{"formula": "cubic Ra2YSbO6", "sg": "Fm-3m, No. 225", "xc": "DFT-HSE06", "computed band gap [eV]": 5.4}
{"formula": "orthorhombic RbNaMg2F6", "sg": "Pmm2, No. 25", "xc": "DFT-r2SCAN", "computed band gap [eV]": 7.6}
{"formula": "rhombohedral LiLuTi2O6", "sg": "R3, No. 146", "xc": "DFT-HSE06", "computed band gap [eV]": 5.4}
{"formula": "rhombohedral Pb2SeI2", "sg": "R-3m, No. 166", "xc": "DFT-HSE06", "computed band gap [eV]": 1.9}
{"formula": "monoclinic NaYP2O7 (sodium yttrium pyrophosphate)", "sg": "P2_1, No. 4", "xc": "DFT-HSE06", "computed band gap [eV]": 7.3}
{"formula": "tetragonal BaPb2S3", "sg": "I4/mmm, No. 139", "xc": "G0W0 with spin-orbit coupling", "computed band gap [eV]": 1.4}
{"formula": "Li2SrNi2N2", "sg": "Cmmm", "xc": "r²SCAN+rVV10", "computed band gap [eV]": 0.0}
{"formula": "orthorhombic TlAgSe", "sg": "Cmce, No. 64", "xc": "DFT-HSE06", "computed band gap [eV]": 0.8}
{"formula": "Y2POF", "sg": "P-3m1", "xc": "DFT-HSE06", "computed band gap [eV]": 2.5}
{"formula": "trigonal BaGaO(BO3)", "sg": "P3, No. 143", "xc": "PBE0", "computed band gap [eV]": 5.8}
{"formula": "Li2MoO4", "sg": "C2/c", "xc": "DFT-HSE06", "computed band gap [eV]": 4.5}
{"formula": "tetragonal La2ZnO4", "sg": "I4/mmm, No. 139", "xc": "an optimally tuned hybrid with spin-orbit coupling", "computed band gap [eV]": 2.5}
{"formula": "tetragonal Li2AuVS4", "sg": "P-42m, No. 111", "xc": "DFT-HSE06", "computed band gap [eV]": 2.2}
{"formula": "rhombohedral KSnSb", "sg": "R3m, No. 160", "xc": "r²SCAN+rVV10", "computed band gap [eV]": 0.5, "measured": "KSnSb (P63mc): band gap 0.54 eV (powder, diffuse reflectance)"}
{"formula": "tetragonal Cs2PdI6", "sg": "I4/mmm, No. 139", "xc": "DFT-HSE06", "computed band gap [eV]": 1.0}
{"formula": "orthorhombic RbKCu2H4", "sg": "Imm2, No. 44", "xc": "DFT-HSE06", "computed band gap [eV]": 2.3}